{"compound": "Bi2 Hf1 Sb4 Sr1", "space_group": "P4/mmm, tetragonal", "method": "PET-MAD-S 1.6 (machine-learned potential)", "volume [Å³/atom]": 28.1}
{"compound": "ordered AlSb0.25As0.75", "space_group": "P-43m, cubic", "system": "+1.5% biaxial strain in the (001) plane", "method": "DFT (r2SCAN)", "volume [Å³/atom]": 24.8}
{"compound": "ScGaO3", "space_group": "P63/mmc", "system": "+1.2% biaxial strain in the (11-20) plane", "method": "DFT (r2SCAN)", "strain normal to the (11-20) plane [%]": -1.085}
{"compound": "B4 Ga1 P5", "space_group": "Cm, monoclinic", "system": "+2.4% biaxial strain in the (001) plane", "method": "HSE06@PBE", "computed smallest direct gap [eV]": 1.399}
{"compound": "ordered Mg0.5Zn0.5O", "space_group": "R-3m, rhombohedral", "system": "-3% uniaxial strain along [0001]", "method": "rigid-ion Morse (force field)", "volume [Å³/atom]": 9.1}
{"compound": "tantalum nitride (TaN)", "space_group": "P63/mmc, hexagonal", "method": "DFT (PBEsol)", "volume [Å³/atom]": 10.6, "experiment": "volume = 9.89 Å³/atom (diffraction)"}
{"compound": "L11 PtCu", "space_group": "R-3m", "system": "-0.5% biaxial strain in the (0001) plane", "method": "DFT (PBEsol)", "mean Fermi velocity [10⁵ m/s]": 7.658, "energy relative to the unstrained cell [meV/atom]": 1.000, "mean in-plane stress, positive in tension [GPa]": -2.154}
{"compound": "Se2 Sr1", "space_group": "I4/mcm, tetragonal", "method": "DFT (PBEsol)", "lowest optical phonon at the zone centre (negative if imaginary) [cm⁻¹]": -34.10, "mean electronic relative permittivity": 7.621, "long-wavelength refractive index (mean over directions)": 2.761}
{"compound": "ordered W0.5Mo0.5O3", "space_group": "Amm2, orthorhombic", "system": "+2.25% shear strain between [010] and [001]", "method": "DFT (PBE)", "mean distance to the nearest neighbour [Å]": 1.785, "shortest distance from O to its first shell of neighbours [Å]": 1.721, "longest distance from O to its first shell of neighbours [Å]": 1.901}
{"compound": "La4 Lu1 O9 Y1", "space_group": "Cm, monoclinic", "system": "+1% biaxial strain in the (100) plane", "method": "DFT (PBEsol)", "remark": "doubtful", "hole mass (harmonic mean over directions) [m_e]": 2.422}
{"compound": "α-manganese telluride", "space_group": "P63/mmc, hexagonal", "method": "DFT (PBE)", "remark": "not the ground state", "volume [Å³/atom]": 22.9, "experiment": "volume = 25.70 Å³/atom (300 K, diffraction)"}
{"compound": "Cd5PbS6", "space_group": "Cm", "system": "on the lattice of Cd5HgS6", "method": "DFT (PBE)", "remark": "doubtful", "hole mass (harmonic mean over directions) [m_e]": 1.800}
{"compound": "Cl6 Cs1 Hf1 Rb1", "space_group": "F-43m, cubic", "method": "DFT (PBE)", "lowest optical phonon at the zone centre (negative if imaginary) [cm⁻¹]": 18.88, "mean electronic relative permittivity": 2.717, "long-wavelength refractive index (mean over directions)": 1.649, "birefringence (extraordinary less ordinary index)": 0.000}
{"compound": "Ho1 Pb4 Si2 V6", "space_group": "P6/mmm, hexagonal", "method": "DFT (PBE)", "volume [Å³/atom]": 18.0}
{"compound": "YMn3Nb3Ge6", "space_group": "P6mm", "system": "+1.6% biaxial strain in the (0001) plane", "method": "DFT (r2SCAN)", "net moment [μB/atom]": 0.64}
{"compound": "ordered In0.75Al0.25N", "space_group": "P3m1, trigonal", "method": "DFT-LDA", "remark": "doubtful: the gap is so narrow that the bands may be inverted", "mean electron mass [m_e]": 0.05}
{"compound": "Ba1 Cs1", "space_group": "C2/m, monoclinic", "method": "DFT-LDA", "computed band gap [eV]": 0.00}
{"compound": "In2GaAlN4", "space_group": "I-4", "method": "DFT (PBEsol)", "volume [Å³/atom]": 13.0}
{"compound": "Mo1 Se1 Te1", "space_group": "P-6m2, hexagonal", "system": "-3% biaxial strain in the (0001) plane", "method": "rVV10", "volume [Å³/atom]": 22.8}
{"compound": "Cu1 Li1 S2", "space_group": "Pnnm, orthorhombic", "system": "-3% biaxial strain in the (010) plane", "method": "DFT (PBEsol)", "longest distance from S to its first shell of neighbours [Å]": 2.208, "strain normal to the (010) plane [%]": 3.037}
{"compound": "Fe2Co3Pt3", "space_group": "P-4m2", "system": "+1.6% biaxial strain in the (001) plane", "method": "EAM (force field)", "energy relative to the unstrained cell [meV/atom]": 2.245, "mean in-plane stress, positive in tension [GPa]": 1.704}
{"compound": "tetragonal lead titanate", "space_group": "P4mm, tetragonal", "system": "-3% uniaxial strain along [100]", "method": "DFT (PBE)", "remark": "without LO-TO splitting", "top optical phonon [cm-1]": 756, "experiment": "unstrained PbTiO3 (tetragonal, P4mm): highest zone-centre phonon = 794 cm⁻¹ (single crystal, A1(LO3) mode, Raman)"}
{"compound": "Ba2 O6 Sn1 Ti1", "space_group": "Pmm2, orthorhombic", "method": "DFT (PBE)", "volume [Å³/atom]": 14.0}
{"compound": "Cr1 Cu2 O5 Si1", "space_group": "P4/nmm, tetragonal", "method": "PBE+U", "volume [Å³/atom]": 10.7}